How well do first-principles methods describe BaMgP2O7 (P21/c)?

Volume
- calculated, DFT-r2SCAN: 13.59 Å³/atom
- measured: 13.47 Å³/atom (diffraction)